Simulation summary

According to PBE, ZnIn6SnN8 (space group P3m1) has a calculated band gap Eg of 0.00 eV.
According to PBE, LiGaSTe (space group P3m1) has an a of 3.792 angstrom, a unit-cell edge length c of 6.736 angstrom, a density of 4.678 g/cc and an average nearest-neighbour interatomic distance of 2.657 angstrom.
According to PW91, Sc2O2Te (space group I4/mmm) (uniaxially strained by +2% along [001], zero transverse strain) (remark: doubtful: the gap is so narrow that the bands may be crossed or inverted) has a calculated band gap Eg of 0.11 eV.
According to PBEsol, calcium titanate (space group P4mm) has a formation energy per atom of -3.20 eV per atom. Measurements on CaTiO3 (Pnma) find a formation enthalpy of -397.4 kcal/mol.
According to LDA, beta-Bi2Pd has a volume per atom of 23.4 Å3/atom. Experimentally, it has a volume of 24.46 Å³/atom (diffraction).
According to PBE, Ta3NbC4 (space group Pm-3m) (+2.4% (001) biaxial strain) has a density of 12.20 g/cc, an average nearest-neighbour interatomic distance of 2.213 angstrom, a smallest first-neighbour distance of tantalum of 2.213 angstrom, a distance from Ta to its farthest first-shell neighbor of 2.293 angstrom and a strain perpendicular to the (001) plane of -1.178 %.
At the PBE level, TiNbAlC (space group P-3m1) (+0.75% (0001) biaxial strain) shows an average DOS within approximately ±0.2 eV of the Fermi level of 0.321 states/eV per atom, a strain energy of 1.650 meV/atom and an average in-plane normal stress (+ tensile, − compressive) of 2.530 GPa.
At the r²SCAN level, SnHfO2S (space group P4/mmm) shows a volume per atom of 17.1 Å3/atom.
According to PBE, CoCu (space group C2/m) (+2.25% shear strain between [001] and [010]) has a net spin moment of 0.79 μ_B/atom.
According to PBE, Na2InBC2 (space group P-6m2) (in the Na2GaBC2 lattice) has an average DOS within approximately ±0.2 eV of the Fermi level of 0.222 states/eV per atom.
According to PBE, W4Cr (space group R-3m) has an a of 4.428 angstrom, a unit-cell edge length c of 13.54 angstrom, a density of 17.07 g/cc, an average nearest-neighbour interatomic distance of 2.697 angstrom, a smallest first-neighbour distance of chromium of 2.700 angstrom and a distance from Cr to its farthest first-shell neighbor of 2.705 angstrom.
At the PW91 level, antifluorite magnesium germanide shows a minimum optical phonon frequency ω_min at the Γ point (imaginary modes negative) of 208.6 1/cm.
At the r²SCAN level, TaMo (space group Cmmm) shows an electronic density of states at the Fermi level N(EF) of 0.701 states/eV per atom, a mean magnitude of the group velocity on the Fermi surface of 6.707 10⁵ m/s, a polycrystalline shear modulus in the Voigt-Reuss-Hill approximation of 74.95 GPa, a Young's modulus (Voigt–Reuss–Hill average) of 203.2 GPa, a Poisson's ratio (Voigt–Reuss–Hill average) of 0.356 and a longitudinal sound velocity vl (polycrystalline) of 4.928 km/s.
At the PBE+D3(BJ) level, TaPt3Se8 (space group P2/m) (+3.6% biaxial strain in the (100) plane) shows a strain energy of 20.75 meV/atom and an average in-plane normal stress (+ tensile, − compressive) of 4.436 GPa.
At the PBEsol level, Li2NbBiO6 (space group R-3) (-1% (11-20) biaxial strain) shows a volume per atom of 11.1 Å3/atom.
At the HSE06 level, TiNbCrN3 (space group P3m1) shows a max. atomic spin moment ms of 2.696 μB.
At the PET-MAD-S 1.6+D3(BJ) (machine-learned potential) level, t-tellurium (-0.8% (0001) biaxial strain) shows a strain energy of 0.272 meV/atom and an average in-plane normal stress (+ tensile, − compressive) of -0.158 GPa.
At the SCAN level, MgLiSn (space group F-43m) (uniaxial [111] strain of +1%) shows a volume per atom of 21.7 Å3/atom.
At the PET-OMAD-S+D3(BJ) (machine-learned potential) level, Ga2TeSe (space group P-6m2) (remark: without LO-TO splitting) shows a highest Γ-point phonon frequency of 298 1/cm.
At the PET-OMAD-S (machine-learned potential) level, WCrO6 (space group P4/mbm) shows a volume per atom of 12.2 Å3/atom.
According to PBEsol, TiPtAl2 (space group Pmn21) (in the TiNiAl2 lattice) has an average nearest-neighbour interatomic distance of 2.601 angstrom and a mean distance between the platinum site and the 12 closest atoms of 2.700 angstrom.
According to LDA, Ag3Cu2NiIn2 (space group Amm2) has an average DOS within approximately ±0.2 eV of the Fermi level of 0.365 states/eV per atom.
At the PBEsol level, RuWCN (space group P63mc) shows a formation energy per atom of 0.17 eV per atom.
According to optB88-vdW, NiAg2Cu4 (space group I4mm) (-4.5% biaxial strain in the (001) plane) has an average DOS within approximately ±0.2 eV of the Fermi level of 0.392 states/eV per atom.